Computed values

Measurements on FeO (Fm-3m) find an ordered moment of 4.03 μB (for Fe, for the composition Fe₀.₉₉O, at 8 K, by neutron diffraction, on a powder). We ran DFT-PBE on NiAs-type iron(II) oxide (remark: not the ground state) and found that its density of states within about 0.2 eV of the Fermi energy is 0.627 states/eV per atom, its average Fermi velocity is 1.603 10⁵ m/s, its spin polarisation of the electronic states near the Fermi level is -78.90 % and its largest local magnetic moment (spin contribution) is 3.575 μB.
In experiments on unstrained BaCu2O2 (I41/amd), the volume is 16.48 Å³/atom (diffraction). When BaCu₂O₂ (barium copper oxide) [I4₁/amd] (-1.5% isotropic strain within the (100) plane) is calculated with LDA+U, the average volume per atom is 15 A^3/atom.
We ran PBEsol+D3(BJ) on SnZnO₂ (tin zinc oxide) [P2₁/m] and found that its electron effective mass is 0.39 m_0.
We ran DFT-PBEsol on Ru2Co2NiSi10 [Cm] and found that its formation enthalpy is -0.5 eV/atom.